DFT results

SrMg2InGaN4 (P42/m); r2SCAN meta-GGA; heat of formation: -0.69 eV per atom
CdZn$_{2}$MoN$_{4}$ (Pmn2$_{1}$); r2SCAN meta-GGA; B$_{0}$: 149 GPa
SrDy$_{2}$O$_{4}$ (Pnma); r2SCAN meta-GGA; density: 7.76 g/cc; energy above the convex hull of competing phases: -10 meV/atom
CaHgTi$_{2}$O$_{6}$ (Pmn2$_{1}$); r2SCAN meta-GGA; magnetic moment per atom: 0.00 Bohr magnetons per atom
Cu2Ga2Te3Se (C2); r2SCAN+rVV10; magnetic moment per atom: 0.00 Bohr magnetons per atom
U$_{2}$Mo (P6/mmm); r2SCAN, intrinsic part, bands filled at 300 K; r2SCAN spin Hall conductivity with spin polarization parallel to the spin current: 1258 ħ/e S/cm; σ$_{SH}$ (r2SCAN): -1487 ħ/e S/cm
magnesium germanium diphosphide (I$\bar{4}$2d); HSE06 hybrid DFT; heat of formation: -0.39 eV per atom
CsNiCuP2 (P4/nmm); r2SCAN meta-GGA; G-modulus: 25 GPa; Young's modulus (Y): 62 GPa
Mn$_{2}$CrO$_{6}$ (P4$_{2}$/mnm), double counting: following, bands: pbesol, kelvin: 600, wavelength: 633; PBEsol+DMFT at 600 K with a U on the anions, paramagnetic, from the conductivity under 0.5 eV (remark: as a metal, which may be false); effective plasma frequency ω$_{p}$ from the DMFT optical spectral weight below 0.5 eV: 0.80 eV
Sr$_{2}$CaSn$_{6}$N$_{6}$ (R$\bar{3}$); r2SCAN meta-GGA; theoretical electronic band gap: 1.45 eV
ZnGa$_{2}$GeN$_{4}$ (I$\bar{4}$); r2SCAN meta-GGA; density: 6.11 g/cc; energy above the convex hull of competing phases: 20 meV/atom; cohesion energy: 4.25 eV per atom
Li$_{3}$ScTiV$_{3}$Co$_{5}$Ge$_{5}$ (Cm); HSE06 hybrid DFT; theoretical electronic band gap: 1.39 eV
Sn2TeSe (P21/c); HSE06 hybrid DFT; theoretical E$_{g}$^dir: 1.24 eV
SrGa$_{2}$P$_{2}$ (P6$_{3}$/mmc); r2SCAN meta-GGA; density: 4.29 g/cc; energy above the convex hull of competing phases: 12 meV/atom; cohesion energy: 3.64 eV per atom
HgZn3Sb8 (P21), temperature: 300; Boltzmann equation in r2SCAN+rVV10; average lattice thermal conductivity at 300 K from the Boltzmann transport equation with r2SCAN: 2.54 W m⁻¹ K⁻¹; κ$_{lat}$ along the lowest-conductivity axis (T = 300 K, BTE, r²SCAN): 2.29 W m⁻¹ K⁻¹; r2SCAN Boltzmann-transport lattice thermal conductivity anisotropy (highest/lowest direction) at 300 K: 1.18; mean relative phonon linewidth at 300 K (BTE, r2SCAN): 1.38 %; off-diagonal share of the lattice thermal conductivity at 300 K from r2SCAN Boltzmann transport: 3.11 %
magnesium antimonate (P4$_{2}$/mnm), temperature: 300; r2SCAN meta-GGA; c-axis lattice thermal conductivity at 300 K from the Boltzmann transport equation with r2SCAN: 32.96 W m⁻¹ K⁻¹
Ag3PS4 (Pmn21); HSE06 hybrid DFT; theoretical electronic band gap: 2.24 eV; vs observed: band gap = 2.43 eV (powder, diffuse reflectance)
Ba3NiO4 (R-3); r2SCAN+U; G-modulus: 34 GPa; Young's modulus (Y): 90 GPa
Ba$_{3}$Th$_{3}$Au$_{6}$Sb$_{8}$ (R3), temperature: 300, bands: hse06, carriers: holes, doping: 19; perturbation theory (r2SCAN); electronic relative permittivity ε$_{el}$ provided to AMSET: 23.3
HgGeSe$_{3}$ (P222$_{1}$), (310) slab; r2SCAN+rVV10; specific surface energy: 0.42 J m⁻²
LaTa3O6 (Immm); a learned potential, on a structure that the potential relaxed and DFT didn't; volume after relaxation with a machine-learning interatomic potential instead of DFT: 12.53 Å^3/atom; E$_{f}$ (MLIP energy and geometry, not DFT-relaxed): -2.904 eV per atom; machine-learned force field energy above the hull of competing phases (MLFF-optimised geometry, not optimised by DFT): 113 meV/atom
Ag2SiSeS2 (Cmc21), bands: hse06, direction: fastest, kelvin: 300, field: 100, length: 50; ensemble Monte Carlo (on r2SCAN's valleys corrected by HSE06); electron peak velocity v$_{peak}$: 1.61 10⁷ cm/s; field strength at which the electron drift velocity rises to 90% of its maximum: 33 kV/cm; electric field at peak electron drift velocity: 47 kV/cm; drop in electron drift velocity from its peak to its value at twice the peak field: 32 %; electron drift velocity under an applied field of 100 kV/cm: 1.03 10⁷ cm/s; mean electron energy ⟨E⟩ (F = 100 kV/cm): 0.445 eV
CaMg$_{2}$Bi$_{2}$ (P$\bar{3}$m1); HSE06 hybrid DFT; theoretical electronic band gap: 1.07 eV
MnGaV2O8 (P-1); derived from displacements and Berry phases for the dielectric response (r2SCAN+U); lowest polar phonon frequency: 107 cm-1